At the PBEsol+D3(BJ) level, zinc-blende ZnSe in F-43m shows a computed energy gap of 1.0 eV. Measurements on ZnSe (F-43m) find a band gap of 2.7 eV (p-type). According to PBE, the beta-Cu₂HgI₄ (101) surface in I4̄2m (11.1 Å slab) has a conduction band minimum below the vacuum level of 4.3 eV. At the PET-MAD-S 1.6+D3(BJ) (machine-learned potential) level, the (111) surface of Li2O in Fm-3m (16.0 Å film) shows a surface formation energy of 1.0 J/m^2. At the LDA level, the (100) surface of HfTiN in Pmn21 (4.7 Å film) (remark: doubtful: it includes the strain energy of another functional's geometry) shows a surface formation energy of 2.9 J/m^2. According to PBEsol, the rhombohedral SnSi₄C₃Ge₂ (112̄0) surface in R3m (7.0 Å slab) (remark: doubtful: it includes the strain energy of another functional's geometry) has a surface formation energy of 1.0 J/m^2. According to LDA, CsCl-type ScCu has a V/N of 16 Å³/atom. In experiments on ScCu (Pm-3m), the volume is 17.26 Å³/atom (diffraction). According to HSE06@PBE, the trigonal GaBP₂ (112̄0) surface in P3m1 (7.0 Å slab) has a computed lowest direct bandgap of 1.899 eV. According to HSEsol, the rhombohedral InAlO₃ (112̄0) surface in R3m (6.6 Å slab) has a VBM depth below vacuum of 7.6 eV. At the r²SCAN level, the (100) surface of WRuN in P4/nmm (4.2 Å film) (remark: doubtful: it includes the strain energy of another functional's geometry) shows a surface formation energy of 2.3 J/m^2. According to LDA, the tetragonal ordered AlP₀.₂As₀.₈ (100) surface in I4̄m2 (8.0 Å slab) has a computed lowest direct bandgap of 1.561 eV. According to LDA, a 2D sheet of orthorhombic PbSe in Cmcm (4-layer stack) has a VBM depth below vacuum of 4.7 eV. At the r²SCAN level, the (001) surface of SnGeO4 in P2/c (5.1 Å film) shows a VBM depth below vacuum of 9.0 eV. According to PBE, orthorhombic ordered Mg₀.₇₅Zn₀.₂₅O in Amm2 has a density of 3.291 g/cc, an average nearest-neighbor distance of 1.970 Å, a unit-cell edge length a of 3.295 Å, a unit-cell edge length b of 7.888 Å, a unit-cell edge length c of 7.856 Å and an average distance between Zn and its 4 nearest neighbours of 2.012 Å. At the PBE level, the monoclinic MgCu₂SnSe₄ (100) surface in C2/m (19.0 Å slab) shows an average DOS within approximately ±0.2 eV of the Fermi level of 0.319 states/eV per atom. According to PBE, the orthorhombic CoNiGeSi (010) surface in Pmn2₁ (16.0 Å slab) has a computed energy gap of 0.0 eV. At the PBE+D3 level, the (10-10) surface of SiAl2 in P-3m1 (22.2 Å film) (remark: doubtful: it includes the strain energy of another functional's geometry) shows a surface formation energy of 1.1 J/m^2. According to LDA (VWN), the tetragonal Fe₄Co (001) surface in I4/mmm (21.4 Å slab) has a magnetization M of 2.4 μ_B/atom. At the PBE level, a neutral Hf vacancy defect (Vac_Hf) in trigonal HfNbN₂ in P3m1 (supercell size: 36 atoms) shows an average DOS within approximately ±0.4 eV of the Fermi level of 0.288 states/eV per atom. At the PBE level, the FeB-type TiSi (100) surface (16.3 Å slab) shows an average DOS within approximately ±0.2 eV of the Fermi level of 0.523 states/eV per atom. At the PBE0@PBE level, a sheet of Janus SnSSe in P3m1 (4 layers) (remark: doubtful) shows a conduction band minimum below the vacuum level of 4.6 eV. According to SevenNet-0 (machine-learned potential), monoclinic La₄O₄TeSe in P2/m has a V/N of 22 Å³/atom. According to PBE, rhombohedral ordered SnS₀.₅Se₀.₅ in R3̄m has a V/N of 27 Å³/atom. According to PBE, tetragonal Li₂ClF in P4/mmm has a V/N of 13 Å³/atom. At the optB88-vdW level, a sheet of 3R-NbS2 in R3m (3 layers) (remark: doubtful: the result may have an error that comes from the set-up or the analysis) shows an electron work function of 6.3 eV.